DFT results

Crystal; Symmetry; Functional; Remark; Result; experiment
GaMg₂AgTe₄; I-42m, tetragonal; G0W0 with the Wannier-Mott model (from r2SCAN); with the binding by the Wannier-Mott model; "theoretical optical band gap (G0W0-BSE) 2.53 eV; energy of the lowest-lying direct excitonic state at the G₀W₀+BSE level 2.53 eV"; -
monoclinic aluminium niobate; C2/m, monoclinic; G0W0 with the Bethe-Salpeter equation (from r2SCAN); estimated for the indirect exciton, with the direct one at 5.02 eV; theoretical optical band gap (G0W0-BSE) 4.80 eV; -
Sn₂SrO₃; Pcca, orthorhombic; G0W0 with the Bethe-Salpeter equation (from r2SCAN); estimated for the indirect exciton, with the direct one at 3.34 eV; theoretical optical band gap (G0W0-BSE) 3.16 eV; -
potassium chloride (KCl); -; G0W0 with the Bethe-Salpeter equation (from r2SCAN); -; "theoretical optical band gap (G0W0-BSE) 7.38 eV; energy of the lowest-lying direct excitonic state at the G₀W₀+BSE level 7.38 eV; theoretical E_b of the optical-gap exciton 1.13 eV"; band gap 8.7 eV (rock salt, mostly low-temperature values)
MoCa₂O₅; C2, monoclinic; G0W0 with the Bethe-Salpeter equation (from r2SCAN); -; "theoretical optical band gap (G0W0-BSE) 3.44 eV; energy of the lowest-lying direct excitonic state at the G₀W₀+BSE level 3.44 eV; theoretical E_b of the optical-gap exciton 1.80 eV"; -
NaRbSe₂O₇; P-1, triclinic; G0W0 with the Bethe-Salpeter equation (from r2SCAN); -; "theoretical optical band gap (G0W0-BSE) 4.92 eV; energy of the lowest-lying direct excitonic state at the G₀W₀+BSE level 4.97 eV; theoretical E_b of the optical-gap exciton 2.16 eV"; -
Ba6ZrO8; Fm-3m; G0W0 with the Bethe-Salpeter equation (from r2SCAN); -; "theoretical optical band gap (G0W0-BSE) 3.98 eV; energy of the lowest-lying direct excitonic state at the G₀W₀+BSE level 3.98 eV; theoretical E_b of the optical-gap exciton 0.44 eV"; -
magnesium zirconate (MgZrO₃); R3c, rhombohedral; G0W0 with the Bethe-Salpeter equation (from r2SCAN); -; "theoretical optical band gap (G0W0-BSE) 6.23 eV; energy of the lowest-lying direct excitonic state at the G₀W₀+BSE level 6.24 eV; theoretical E_b of the optical-gap exciton 0.99 eV"; -
wolframite-type indium tantalate; -; G0W0 with the Bethe-Salpeter equation (from r2SCAN); estimated for the indirect exciton, with the direct one at 5.26 eV; theoretical optical band gap (G0W0-BSE) 5.06 eV; -
CaSbO₃; R3, rhombohedral; G0W0 with the Bethe-Salpeter equation (from r2SCAN); estimated for the indirect exciton, with the direct one at 3.54 eV; theoretical optical band gap (G0W0-BSE) 3.21 eV; -
Lu₂O₄; C2/m, monoclinic; G0W0 with the Bethe-Salpeter equation (from r2SCAN); estimated for the indirect exciton, with the direct one at 4.99 eV; theoretical optical band gap (G0W0-BSE) 4.89 eV; -
magnesium orthotellurate (Mg₃TeO₆); R3, rhombohedral; G0W0 with the Bethe-Salpeter equation (from r2SCAN); estimated for the indirect exciton, with the direct one at 5.41 eV; theoretical optical band gap (G0W0-BSE) 5.28 eV; -
Ag3InF6; P21/c; G0W0 with the Bethe-Salpeter equation (from r2SCAN); -; "theoretical optical band gap (G0W0-BSE) 2.97 eV; energy of the lowest-lying direct excitonic state at the G₀W₀+BSE level 2.97 eV; theoretical E_b of the optical-gap exciton 0.71 eV"; -
HfSiO4; I41/amd; G0W0 with the Bethe-Salpeter equation (from r2SCAN); estimated for the indirect exciton, with the direct one at 7.44 eV; theoretical optical band gap (G0W0-BSE) 7.06 eV; HfSiO4 (amorphous): band gap 6.0 eV
Bi₂TeO₆; Cmce, orthorhombic; G0W0 with the Wannier-Mott model (from r2SCAN); with the binding by the Wannier-Mott model; "theoretical optical band gap (G0W0-BSE) 3.25 eV; energy of the lowest-lying direct excitonic state at the G₀W₀+BSE level 3.28 eV"; -
SnK₂P₂; Ibam, orthorhombic; G0W0 with the Bethe-Salpeter equation (from r2SCAN); estimated for the indirect exciton, with the direct one at 2.13 eV; theoretical optical band gap (G0W0-BSE) 1.99 eV; -
CaBaSi; Pnma, orthorhombic; G0W0 with the Wannier-Mott model (from r2SCAN); with the binding by the Wannier-Mott model; "theoretical optical band gap (G0W0-BSE) 0.72 eV; energy of the lowest-lying direct excitonic state at the G₀W₀+BSE level 0.72 eV"; -
NaNdC₂O₆; Pmc2₁, orthorhombic; G0W0 with the Bethe-Salpeter equation (from r2SCAN); "estimated for the indirect exciton, with the direct one at 6.03 eV; 4f levels left out"; theoretical optical band gap (G0W0-BSE) 5.87 eV; -
Ba5SrO6; C2/m; G0W0 with the Bethe-Salpeter equation (from r2SCAN); -; "theoretical optical band gap (G0W0-BSE) 3.63 eV; energy of the lowest-lying direct excitonic state at the G₀W₀+BSE level 3.63 eV; theoretical E_b of the optical-gap exciton 0.38 eV"; -
CsScSe₂O₆; P6₃, hexagonal; G0W0 with the Bethe-Salpeter equation (from r2SCAN); -; "theoretical optical band gap (G0W0-BSE) 6.06 eV; energy of the lowest-lying direct excitonic state at the G₀W₀+BSE level 6.11 eV; theoretical E_b of the optical-gap exciton 1.09 eV"; CsScSe2O6 (Pnma): optical gap 5.2 eV (298 K, UV-vis diffuse reflectance)